EAM (force field) run on Ni5CuAl6 (Cmmm), shear strain of +2.4% between the [001] and [100] directions finished: strain energy = 1.526 meV per atom, tangential stress = 1.523 GPa
PBE+D4 run on β-anhydrous magnesium chloride finished: softest optical mode frequency at q = 0 (negative if unstable) = 156.0 cm⁻¹, mean clamped-ion dielectric constant = 2.849, isotropically averaged refractive index n(λ → ∞) = 1.688, ne − no = -0.081; vs lab value: MgCl2 (hexagonal): refractive index = 1.59 (at 589 nm, lower of two listed values)
PET-OMAD-S (machine-learned potential) run on In2AlP2Sb (Imm2), ε_biax = +1.5% in the (100) plane finished: average volume per atom = 26.9 Å³/atom
r2SCAN run on Pt (platinum) (Fm-3m) finished: N(E) within ~0.2 eV of EF = 1.738 states/eV per atom, Fermi velocity averaged over the Fermi surface = 4.386 10⁵ m/s, isotropic shear modulus μ (Hill approximation) = 51.74 GPa, Hill Young's modulus EH = 146.0 GPa, stiffness matrix element C11 = 331.0 GPa, stiffness matrix element C12 = 243.2 GPa; vs lab value: shear modulus = 59.7 GPa, Young's modulus = 168 GPa (fcc), C11 = 346.7 GPa (single crystal, 300 K), C12 = 250.7 GPa (single crystal, 300 K)
MACE-MPA-0 (machine-learned potential) run on rutile GeO2 (P42/mnm), +2.4% biaxial strain in the (001) plane (remark: without LO-TO splitting) finished: highest phonon wavenumber at q = 0 (without LO–TO splitting) = 741 cm⁻¹; vs lab value: unstrained GeO2 (rutile, P42/mnm): highest zone-centre phonon = 870 cm⁻¹ (B2g Raman)
HSE06 run on WMoSe2Te2 (P3m1), -1.5% uniaxial strain along [11-20] finished: calculated VBM–CBM gap = 0.93 eV
LDA run on orthorhombic tridymite (silicon(IV) oxide) (C222_1), uniaxial [010] strain of -1% finished: calculated Eg (direct) = 5.856 eV; vs lab value: unstrained SiO2 (P42/mnm): optical gap = 8.75 eV (single crystal, 290 K, optical absorption threshold)
optB88-vdW run on Ge2Pb3C3Sn2 (R3m) finished: N(E) within ~0.2 eV of EF = 0.213 states/eV per atom
PBE run on ordered Sc0.25In0.25Ga0.25Al0.25N (P1), ordered, space group P1, 56% unlike pairs finished: formation enthalpy = -0.80 eV/atom
PET-OMat-S (machine-learned potential) run on ScAl4BN6 (P3m1) finished: stiffness matrix element C11 = 164.3 GPa, stiffness matrix element C12 = 274.3 GPa, stiffness matrix element C13 = 100.3 GPa, stiffness matrix element C33 = 384.6 GPa, stiffness matrix element C44 = 52.28 GPa
PET-OMAD-S (machine-learned potential) run on ordered Ba2MgInSi1.5Ge0.5 (Fmm2), uniaxial [001] strain of +0.5% finished: average volume per atom = 29.8 Å³/atom
WC run on PdTe2 (palladium ditelluride), 2D sheet (remark: doubtful) finished: directional harmonic mean hole mass ⟨1/mh*⟩⁻¹ = 1.117 m₀
MACE-MPA-0 (machine-learned potential) run on ordered TiGa0.5Al0.5 (P4/mmm), ε_biax = +1.5% in the (001) plane finished: strain energy = 3.386 meV per atom, average in-plane normal stress (+ tensile, − compressive) = 2.238 GPa
r2SCAN run on Rb2CaH4 (I4/mmm), ε_biax = -3% in the (110) plane finished: strain component in the direction normal to (110) = 1.528 %
GFN1-xTB (tight binding) run on HfTi3O8 (P3m1) finished: average volume per atom = 22.9 Å³/atom
rVV10 run on PbGeSe3 (P3m1), -1.5% biaxial strain in the (0001) plane finished: calculated VBM–CBM gap = 0.00 eV